Calculated properties

formula	space group	system	experimental value	method	volume [A^3/atom]
bromine	C2/m	at 2 GPa	Br (Cmce) at ambient pressure: volume = 32.99 Å³/atom (170 K, diffraction)	PET-OMat-S+D3(BJ) (machine-learned potential)	28.9
Sb1 Se1 Sn1	Pnna	-	-	rev-vdW-DF2	33.4